Calculated properties

Hf3NbCN3 (Amm2, orthorhombic), -0.5% biaxial strain parallel to (001) by DFT-PBEsol → volume 11 Å³ per atom
rocksalt calcia by rigid-ion Morse (force field) → volume 14 Å³ per atom [experimental value: volume = 13.97 Å³/atom (293 K, diffraction)]
Sb2AsTe (C2/m, monoclinic), strained +4.5% in shear between [010] and [100] by r2SCAN-L → density of states within about 0.4 eV of the Fermi level 0.568 states/eV per atom
antiperovskite La3InO (Pm-3m, cubic) by DFT-r2SCAN → density of states within about 0.2 eV of the Fermi level 0.581 states/eV per atom, shear modulus (Hill average) 40.19 GPa, Young's modulus (Hill average) 101.3 GPa, elastic constant C11 128.1 GPa, elastic constant C12 41.55 GPa, elastic constant C44 38.26 GPa
LiNbO3-type ZnGeO3 (R3c), at 4.5 GPa by SevenNet-l3i5 (machine-learned potential) → volume 10 Å³ per atom
VAu (P4/mmm) by SevenNet-l3i5 (machine-learned potential) → volume 16 Å³ per atom
Ba2RuFeO6 (Fm-3m, cubic) by rev-vdW-DF2+U+SOC → computed band gap 0.0 eV
IrSn (R-3m, rhombohedral) by MACE-MPA-0 (machine-learned potential) → volume 18 Å³ per atom [experimental value: IrSn (P63/mmc): volume = 19.05 Å³/atom (diffraction)]
MoTiSiC3 (P3m1, trigonal) by PBEsol+SOC → density of states within about 0.2 eV of the Fermi level 0.445 states/eV per atom
V3FeAl2C2 (P3m1, trigonal) by DFT-r2SCAN → volume 12 Å³ per atom
Mg5ZnSTe5 (P3m1, trigonal) by PET-OMat-S+D3(BJ) (machine-learned potential) → lowest optical phonon at the zone centre (negative if imaginary) 21.21 cm⁻¹
C7H8Se (P21) by r2SCAN+D3(BJ) → hole mass (harmonic mean over directions) 3.061 m_e
beta-niobium subcarbide by DFT-r2SCAN → volume 14 Å³ per atom
Co2NiAg (P2_1/m, monoclinic) by vdW-DF-cx → density of states within about 0.2 eV of the Fermi level 1.083 states/eV per atom, spin polarisation near the Fermi level -69.80 %, largest spin moment on one atom 1.626 μB
Ga2Al4N3As3 (Cm, monoclinic), uniaxial strain ε = -2% along [010] by DFT-r2SCAN → volume 16 Å³ per atom
NpPd2Si2 (I4/mmm, tetragonal) by DFT-r2SCAN (remark: not the ground state) → density of states within about 0.2 eV of the Fermi level 0.721 states/eV per atom, spin polarisation near the Fermi level 14.61 %, largest spin moment on one atom 3.674 μB
Au2AlGaO4 (R-3m, rhombohedral) by GAM → elastic Debye temperature 364.0 K
SrCd6ZnAg3 (Amm2, orthorhombic), at 6 GPa by r2SCAN+D3(BJ)-ATM → volume 20 Å³ per atom
In2BiS4 (Imma), +3% uniaxial strain along [010] by DFT-r2SCAN → volume 26 Å³ per atom
SrZnSi2O6 (R-3, rhombohedral) by MACE-MPA-0 (machine-learned potential) → formation energy -2.6 eV per atom
Nb2WCo4Ag (Pmmm, orthorhombic), uniaxial strain ε = +3% along [100] by DFT-PBEsol → volume 13 Å³ per atom
AuCl3 (P21/c), -0.5% uniaxial strain along [100] by rev-vdW-DF2 → energy relative to the unstrained cell 0.041 meV/atom, uniaxial stress, positive in tension -0.077 GPa
NiPt (P2/m) by DFT-PBEsol → shortest distance from Pt to its first shell of neighbours 2.521 Å, longest distance from Pt to its first shell of neighbours 2.763 Å
Pb2Cd2BeSe5 (Cm, monoclinic) by DFT-HSE06 → density 6.008 g/cm³, mean distance to the nearest neighbour 2.524 Å, lattice constant a 13.26 Å, lattice constant b 4.145 Å, lattice constant c 11.78 Å, β of the conventional cell 117.1 °
In2ZnN (Cmcm, orthorhombic) by DFT-PBEsol → computed band gap 0.0 eV
Hf6CoSe2 (P-62m), +1.6% uniaxial strain along [1-100] by OFR2 → computed band gap 0.0 eV
ZrVCu2Ga4 (P4mm) by DFT-PBEsol → density 7.646 g/cm³, mean distance to the nearest neighbour 2.590 Å, lattice constant a 3.784 Å, lattice constant c 8.312 Å, mean distance from the Ga site to its first shell of neighbours 2.717 Å
MgHg5Te6 (P3m1, trigonal) by MN15 → computed smallest direct gap 0.641 eV
TaPt (Pm-3m, cubic) by EAM (force field) (remark: doubtful: the cell is unstable against strain in DFT) → shear modulus (Hill average) 46.62 GPa, Young's modulus (Hill average) 129.5 GPa, elastic constant C11 223.8 GPa, elastic constant C12 180.2 GPa, elastic constant C44 77.16 GPa, Poisson's ratio (Hill average) 0.389
stannite-type CZGSe, +2% biaxial strain parallel to (100) by DFT-r2SCAN → volume 22 Å³ per atom [experimental value: unstrained Cu2ZnGeSe4 (I-42m): volume = 21.73 Å³/atom (diffraction)]
Sr2YScAg4Zn4 (C2/m), +3.38% shear strain between [001] and [010] by r2SCAN+SOC → density of states within about 0.4 eV of the Fermi level 0.702 states/eV per atom
RuNiAl2 (P4/mmm) by DFT-r2SCAN → formation energy -0.8 eV per atom